- crystal of GaAs with beryllium doping of 10^18.85 per cm³, thermally annealed at 500 °C following 625 °C growth at anion share 1 under hydrogen at 10^−3 bar: VASP (PBEsol with hybrid band edges) (remark: in holes, at the solubility limit) log10 of the doping limit per cm³ 19.34
- Pd5CdP [P4/mmm]: r²SCAN volume 15 Å³ per atom
- MoS2, doped with 10^18.5 cm⁻³ Ta and 10^16.6 cm⁻³ O, grown at 1100 °C with anion share 1 and 10^−4 bar of hydrogen, annealed at 600 °C: our DFT code (r²SCAN) (remark: hydrogen from H2 or its compound with the anion, whichever gives it the lower chemical potential; in holes, at the solubility limit) log10 of the doping limit per cm³ 20.65
- In₃TaSe₄ [I-43m]: HSE calculated least direct gap 2.18 eV
- BaSr3Al8 [P4mm]: r²SCAN density 3.15 g/cm³, energy above competing phases 19 meV/atom, cohesive energy 3.30 eV/atom, states at Fermi level 0.20 per eV per atom
- barium cyanamide [Pa-3]: r²SCAN+rVV10 magnetic moment 0.0 μB per atom
- cubic Laves phase LaRh₂: r²SCAN volume 19 Å³ per atom; vs lab value: volume = 18.63 Å³/atom (diffraction)
- LiGdPt2P2 [P-3m1]: r²SCAN formation energy -1.1 eV per atom
- GaN: the GaN(10−10) surface with 4 Mg added and 3 Ga removed, structure 040ab9: r²SCAN energy from the start -1.41 eV
- RaAl₂Ge₂ [P-3m1], (10-11) slab: r²SCAN surface energy 0.4 J/m²
- W₂Se₂IBr [P-4m2]: HSE06+D3 formation energy -0.4 eV per atom
- Ca₂(O₂)Cl₂ [C2/m]: r²SCAN+rVV10 density 2.59 g/cm³, energy above competing phases 64 meV/atom, cohesive energy 4.60 eV/atom
- Si: silicon with 2 B added and 4 Si removed, in charge state −1, structure 4ae538: our DFT code (PBEsol) energy from the start -0.26 eV
- K2PtAs2 [Cmcm]: r²SCAN+rVV10 density 5.15 g/cm³, energy above competing phases 8 meV/atom, cohesive energy 3.41 eV/atom
- Pb2Ti7SnO20 [P2/c]: r²SCAN+rVV10 volume 11 Å³ per atom
- Cu3Au-type Pd₃Sn, (111) slab: learned potential, on a structure that it relaxed and DFT didn't adsorption energy of C by a learned potential, which relaxed the structure 3.55 eV, adsorption energy of CH3 by a learned potential, which relaxed the structure 0.79 eV, adsorption energy of C less that of CH3 by a learned potential, which relaxed the structure 2.77 eV
- CuGaS2, doped with 10^18.5 cm⁻³ Be, grown at 500 °C with anion share 1 and copper share 1: VASP (PBEsol) log10 of the holes per cm³ 20.42, log10 of the compensating charge per cm³ 15.74, supersaturation -0.263 eV
- SrAuI [R-3m]: rev-vdW-DF2 magnetic moment 0.0 μB per atom
- LaPt₃S₄ [Pm-3n]: r²SCAN density 9.28 g/cm³, energy above competing phases 49 meV/atom, cohesive energy 5.18 eV/atom, states at Fermi level 0.45 per eV per atom
- RbSnTeCl [Pmn2₁]: HSE formation energy -1.1 eV per atom
- ScNiSi [Pnma]: r²SCAN magnetic moment 0.0 μB per atom
- CaSn₂Cl₆ [R-3m]: r²SCAN+rVV10 density 3.14 g/cm³, energy above competing phases 80 meV/atom, cohesive energy 3.56 eV/atom
- YBi2O4Cl [P4/mmm]: r²SCAN+rVV10 density 7.66 g/cm³, energy above competing phases -85 meV/atom, cohesive energy 5.07 eV/atom
- SmSCl [Pmmn]: vdW-DF-cx (remark: 4f levels left out) calculated band gap 2.6 eV